DFT results

[LDA] BiKSe2 [R3m, rhombohedral], at a pressure of 1.5 GPa: volume per atom = 28 A^3/atom; vs experimental value: BiKSe2 (R-3m) at ambient pressure: volume 30.22 Å³/atom (298 K, diffraction)
[HSE12s] PtIr5 [P4/mmm, tetragonal]: volume per atom = 14 A^3/atom
[LDA] ordered Mg0.75Hg0.25O [Pmmm, orthorhombic]: volume per atom = 10 A^3/atom
[r2SCAN+D3(BJ)-ATM] CaCdZn2Te4 [R3m]: volume per atom = 33 A^3/atom
[PBEsol] CsRbCaCl4 [I4mm], +1.2% biaxial strain in the (001) plane: volume per atom = 34 A^3/atom
[PET-OMat-S (machine-learned potential)] Zn2MgSe3 [I-4m2, tetragonal], -3% biaxial strain parallel to (001): volume per atom = 24 A^3/atom
[vdW-DF3-opt1] anticotunnite lithia: volume per atom = 8 A^3/atom; vs experimental value: Li2O (Fm-3m): volume 8.18 Å³/atom (diffraction)
[PET-OMat-S (machine-learned potential)] LiRbO [P4/nmm, tetragonal]: volume per atom = 18 A^3/atom; vs experimental value: LiRbO (Pnma): volume 17.11 Å³/atom (diffraction)
[PBEsol] Tl4CdP4S [R3m, rhombohedral], at a pressure of 1 GPa: volume per atom = 26 A^3/atom
[PET-MAD-S 1.6 (machine-learned potential)] PbBa2S3 [P-3m1, trigonal]: volume per atom = 31 A^3/atom
[MACE-MPA-0 (machine-learned potential)] Mg2Ni3As [R-3m]: volume per atom = 14 A^3/atom
[r2SCAN+rVV10] CoMnLaGe2 [I-4m2, tetragonal] (remark: doubtful): volume per atom = 18 A^3/atom
[SCAN] V2SiMoC4 [P3m1, trigonal]: volume per atom = 11 A^3/atom
[rev-vdW-DF2] r-boron nitride, at a pressure of 1 GPa: volume per atom = 9 A^3/atom; vs experimental value: BN (F-43m) at ambient pressure: volume 5.91 Å³/atom (diffraction)
[PBEsol] BiBaO2Br [I4mm, tetragonal]: volume per atom = 22 A^3/atom
[PET-OMAD-S (machine-learned potential)] ScInN2 [Pmmn], -1% uniaxial strain along [001]: volume per atom = 12 A^3/atom
[PBEsol] Al5NiSc3 [P-62m, hexagonal]: volume per atom = 17 A^3/atom
[r²SCAN] Ga3Al2P2Sb3 [R3m]: volume per atom = 25 A^3/atom
[MACE-MPA-0 (machine-learned potential)] Cu3AsSe4 [I-42m, tetragonal]: volume per atom = 22 A^3/atom
[PBEsol] Al2GaP3 [I-4m2, tetragonal], at a pressure of 1 GPa: volume per atom = 20 A^3/atom
[PBEsol] hcp gold: volume per atom = 17 A^3/atom; vs experimental value: volume 17.77 Å³/atom (diffraction)
[SevenNet-0 (machine-learned potential)] AlPtMoTi [Pmmm, orthorhombic]: volume per atom = 15 A^3/atom
[PBEsol] TlO3Cl [R3m, rhombohedral]: volume per atom = 17 A^3/atom
[PBEsol] Ga3AlN3As [P3m1]: volume per atom = 13 A^3/atom
[vdW-DF2] Au3Cu2Ca [P6/mmm, hexagonal]: volume per atom = 21 A^3/atom
[TM] KMg4SbBi2 [P4/mmm, tetragonal]: volume per atom = 30 A^3/atom
[optB86b-vdW] Y2BaSe3 [P-3m1, trigonal]: volume per atom = 27 A^3/atom
[BEEF-vdW] ordered Sn0.5Si0.5O2 [P2/c, monoclinic]: volume per atom = 10 A^3/atom
[r²SCAN] dicalcium cuprate (Ca2CuO3) [Immm, orthorhombic], -2% [100] uniaxial strain: volume per atom = 12 A^3/atom; vs experimental value: unstrained Ca2CuO3 (Immm): volume 12.56 Å³/atom (diffraction)
[r²SCAN] Al2AgO3I [Cm, monoclinic]: volume per atom = 16 A^3/atom
[r²SCAN] L12 InMg3: volume per atom = 22 A^3/atom
[r²SCAN] RhFeZr2 [P4/mmm, tetragonal]: volume per atom = 17 A^3/atom